WRu₂Pt (Fm-3m) was studied in r2SCAN+SOC, where its enthalpy of formation equals 0.2 eV/atom.
Within SCAN, Fe (Fm-3m) (remark: doubtful) is found to have a density of states N(E) averaged over approximately EF ± 0.2 eV of 1.548 states/eV per atom and an average band velocity magnitude at EF of 3.831 10⁵ m/s.
Within GLLB-SC, rock-salt CaS is found to have a calculated bandgap energy of 4.5 eV. Experiment gives it a band gap of 4.41 eV.
ordered Sn₀.₂₅Si₀.₇₅O₂ (Immm) was studied in PBE, where its mean atomic volume equals 9 Å3/atom.
Within r2SCAN, silver subfluoride (Ag₂F) is found to have a ρph(300 K) in the ab plane of 10.89 uOhm cm, a c-axis resistivity due to electron-phonon scattering at room temperature of 78.83 uOhm cm, a λ of 0.291 and an electron mean free path λ (300 K) of 15.86 nm. Measurements on it find a resistivity of 90.9 μΩ cm (in the basal plane, 295 K, conductivity, along metallic layers).
nickeline (NiAs) (-2% biaxial strain parallel to (0001)) was studied in PBEsol, where its ρ × λ parallel to the c axis equals 7.769 10⁻¹⁶ Ω m², its strain energy equals 8.525 meV/atom and its mean biaxial stress (tension positive) equals -5.075 GPa.
rock-salt YS (Fm-3m) was studied in r2SCAN, where its density of states N(E) averaged over approximately EF ± 0.2 eV equals 0.440 states/eV per atom, its average band velocity magnitude at EF equals 9.022 10⁵ m/s, its Drude plasma energy ħω_p averaged over directions equals 6.892 eV and its direction-averaged ρλ equals 9.993 10⁻¹⁶ Ω m².
Within PBEsol, ordered HgSe₀.₂₅Te₀.₇₅ (P-4m2) is found to have an elastic stiffness coefficient c44 of 20.03 GPa, a νH of 0.358, an aggregate compressional wave velocity VP of 2.809 km s⁻¹, a polycrystalline shear wave velocity of 1.322 km s⁻¹ and a ΘD (elastic) of 137.8 K.
K2Te (Fm-3m) (+1% uniaxial strain along [001]) was studied in r2SCAN, where its density equals 2.482 g/cm3, its mean nearest-neighbour (NN) spacing equals 3.550 Å, its minimum first-shell distance around K equals 3.550 Å, its longest K–neighbour distance in the first coordination sphere equals 3.550 Å and its avg. transverse strain εT equals -0.284 %. Measurements on unstrained K2Te (fluorite, Fm-3m) find a density of 2.52 g/cm³ (pycnometric).
Within PBEsol, Ca2NCl (R-3m) is found to have a mean atomic volume of 18 Å3/atom.
periclase (MgO) (-2.4% biaxial strain parallel to (111)) was studied in rigid-ion Morse (force field), where its strain energy equals 12.54 meV/atom and its mean biaxial stress (tension positive) equals -9.143 GPa.
Within PET-OMAD-S (machine-learned potential), WSi (P-6m2) is found to have an elastic stiffness coefficient c44 of 194.5 GPa, a νH of 0.312, an aggregate compressional wave velocity VP of 5.382 km s⁻¹, a polycrystalline shear wave velocity of 2.816 km s⁻¹ and a ΘD (elastic) of 384.0 K.
wurtzite ZnO (+2% biaxial strain parallel to (0001)) was studied in HSE06, where its calculated bandgap energy equals 2.5 eV. Experiment gives unstrained ZnO (wurtzite, P63mc) a band gap of 3.38 eV.
ordered Mg₀.₅Cd₀.₅Se (P3m1) (in the MgZnSe₂ lattice) was studied in LDA+SOC, where its electron effective mass m* equals 0.13 mₑ.
ZrO₂ (P4₂/nmc) was studied in PBEsol, where its lowest optical phonon frequency at Γ (imaginary shown as negative) equals 117.5 cm^-1, its average lattice thermal conductivity at room temperature equals 5.641 W/mK, its 300 K lattice thermal conductivity (LTC) transverse to the c axis equals 6.290 W/mK, its c-axis κ_lat at room temperature equals 4.343 W/mK and its average κL at room temperature (isotopically pure) equals 5.662 W/mK. Measurements on it find a thermal conductivity of 2.5 W/(m K) (tetragonal, ceramic, 293 K, Y2O3-stabilised (Y-TZP)), a thermal conductivity of 3 W/(m K) (tetragonal, ceramic, yttria-stabilised (Y-TZP)) and a thermal conductivity of 2.3 W/(m K) (TZP ceramic).
Within PBEsol, Zn₂SeO (P-4m2) (remark: doubtful) is found to have a density of states N(E) averaged over approximately EF ± 0.4 eV of 0.037 states/eV per atom.